According to r2SCANh, Sr2FeInO5 (space group Ima2) has a volume of 14.6 Å³ per atom.
At the r2SCAN+rVV10 level, Rb₂CeBr₆ (space group C2/c, #15) (treated as non-magnetic) shows a volume of 32.4 Å³ per atom.
At the r²SCAN level, EuIr₂P₂ (space group I4/mmm, #139) shows a volume of 18.0 Å³ per atom.
According to r²SCAN, LaSiP₃ (space group P1, #1) has a volume of 21.8 Å³ per atom.
According to r2SCAN+rVV10, Ti₅Se₄S₂Cl₈ (space group P3, #143) has a volume of 26.1 Å³ per atom.
According to HSE, Hf₂TiO₆ (space group P2₁/c, #14) (treated as non-magnetic) has a volume of 10.9 Å³ per atom.
At the HSEsol level, ZnBe₂Pt₂S₅ (space group I4̄m2, #119) shows a volume of 16.7 Å³ per atom.
At the r²SCAN level, AuAsF₆ (space group R3̄m, #166) shows a volume of 13.0 Å³ per atom.
According to r²SCAN, Ba2LaNbO6 (space group P21/c) has a volume of 16.2 Å³ per atom. Experimentally, Ba2LaNbO6 (C2/m) has a volume of 16.10 Å³/atom (diffraction).
At the r2SCAN+U level, MgCoO₂ (space group P4/mmm, #123) shows a volume of 9.5 Å³ per atom.
According to r2SCAN+D4, (PHICl)(PHI2) (space group P1) has a volume of 27.9 Å³ per atom.
At the r²SCAN level, Tl₃IrF₆ (space group P3̄m1, #164) shows a volume of 21.6 Å³ per atom.
At the GGA-PBE level, Ba₂FeOsO₆ (space group Fm3̄m, #225) shows a volume of 13.3 Å³ per atom.
According to HSEsol, CsTlSn2Se6 (space group P1) has a volume of 32.3 Å³ per atom.
According to r2SCAN+rVV10, CsNbSe₃ (space group Cmc2₁, #36) has a volume of 30.2 Å³ per atom.
At the rev-vdW-DF2 level, tetragonal yttrium oxychloride (space group P4/nmm, #129) shows a volume of 16.7 Å³ per atom. In experiments on it, the volume is 16.75 Å³/atom (diffraction).
At the r²SCAN level, RhSb₃ (rhodium triantimonide) (space group Im3̄, #204) shows a volume of 25.2 Å³ per atom. Measurements on it find a volume of 24.59 Å³/atom (diffraction).
At the r2SCAN+U level, Sr₂CrF₆ (space group I4/mmm, #139) shows a volume of 14.0 Å³ per atom.
At the r²SCAN level, Ba₂NiFeO₆ (space group P4/mmm, #123) shows a volume of 12.1 Å³ per atom.
According to r²SCAN, Hf₂Mn₄Si₃ (space group Amm2, #38) has a volume of 14.8 Å³ per atom.
According to r²SCAN, MgCrAs₂ (space group P3̄m1, #164) has a volume of 18.4 Å³ per atom.
At the r2SCAN+U level, CuFeVO₅ (space group C2/c, #15) shows a volume of 11.7 Å³ per atom.
At the r2SCAN+rVV10 level, Li3LuI6 (space group C2) shows a volume of 32.3 Å³ per atom.
According to r2SCAN+rVV10, K₄Mn₂SnAs₄ (space group I4̄2m, #121) has a volume of 27.9 Å³ per atom.
At the r2SCAN+U level, SrY₂O₄ (strontium yttrium oxide) (space group Cmcm, #63) shows a volume of 14.9 Å³ per atom. As measured, SrY2O4 (Pnma) has a volume of 14.58 Å³/atom (diffraction).
At the GGA-PBE level, MnSb₂ (manganese diantimonide) (space group I4/mcm, #140) shows a volume of 21.1 Å³ per atom.
At the r²SCAN level, Rb₂SiAs₂ (space group Ibam, #72) shows a volume of 32.5 Å³ per atom.
According to r2SCAN+rVV10, YBr (yttrium monobromide) (space group P2₁/m, #11) has a volume of 28.9 Å³ per atom.
According to r²SCAN, Sc₅Ga₃ (space group Cmmm, #65) has a volume of 20.4 Å³ per atom.
At the r²SCAN level, Zr₃Ni₄As₄ (space group I4̄2m, #121) shows a volume of 17.4 Å³ per atom.
According to r²SCAN, NaLiSe (space group Pnma, #62) has a volume of 19.5 Å³ per atom.
At the r2SCAN+U level, Ni₂VO₄F (space group I4₁/amd, #141) shows a volume of 12.2 Å³ per atom.